Computed values

Within MACE-MPA-0 (machine-learned potential), TiSn2S6 [P-3m1] (remark: doubtful: it includes the strain energy of another functional's geometry) is found to have a heat of formation of -0.6 eV per atom.
NbN [P63mc] was studied in WC (remark: doubtful: it includes the strain energy of another functional's geometry), where its heat of formation equals -1.1 eV per atom. As measured, NbN (hexagonal) has a formation enthalpy of -55.9 kcal/mol (298 K).
ordered Ba0.5Sr0.5ZrO3 [Amm2] (+3% biaxial strain parallel to (010)) was studied in PBEsol, where its calculated band gap equals 2.9 eV.
simple cubic Si (+1% biaxial strain parallel to (111)) was studied in PET-OMAD-S (machine-learned potential), where its mean atomic volume equals 16 Å3/atom. Measurements on unstrained Si (Fd-3m) find a volume of 20.02 Å³/atom (300 K, diffraction).
Within HSE06@PBE, Pb2AlNbO6 [Pmm2] (-0.75% biaxial strain parallel to (001)) is found to have a calculated band gap of 2.9 eV.
Within r2SCAN+D3(BJ), TlAuNP [R3m] (pressure: 3 GPa) is found to have a N(EF) of 0.598 states/eV per atom.
NbZr2W3N6 [P3m1] was studied in r2SCAN, where its average DOS within approximately ±0.4 eV of the Fermi level equals 0.453 states/eV per atom.
Within PBEsol, Nb3Sn [Pm-3m] (-1% biaxial strain parallel to (111)) (remark: doubtful) is found to have a mean Fermi velocity ⟨vF⟩ of 3.058 10⁵ m/s.
Within PBE, a sheet of CoCl2 (+1.5% uniaxial strain along a shortest lattice vector) is found to have a maximum spin magnetic moment on a single atom of 2.468 μ_B, a strain energy per atom of 0.248 meV per atom and a 2D uniaxial stress σ (positive in tension) of 0.411 N/m.
Within rigid-ion Morse (force field), ordered CaZr0.5Ti0.5O3 [P4mm] (remark: doubtful: it relaxed to a cell whose proportions differ from the given one's by over 8%) is found to have a Voigt–Reuss–Hill shear modulus of 82.49 GPa, a VRH-averaged elastic modulus E of 209.9 GPa, an energy relative to the P4/mmm phase of -14.65 meV per atom, a ν_VRH of 0.272, a vL (polycrystal) of 8.014 km/s and a polycrystalline transverse sound velocity of 4.483 km/s.
Within RPBE, PbSb2O6-type SrSb2O6 [P-31m] (-2.4% biaxial strain parallel to (0001)) is found to have a mean atomic volume of 15 Å3/atom. In experiments on unstrained SrSb2O6 (P-31m), the volume is 14.35 Å³/atom (294 K, diffraction).
Within PBE, Zn2SSe [P3m1] (+3% biaxial strain in the (0001) plane) is found to have a mean atomic volume of 23 Å3/atom.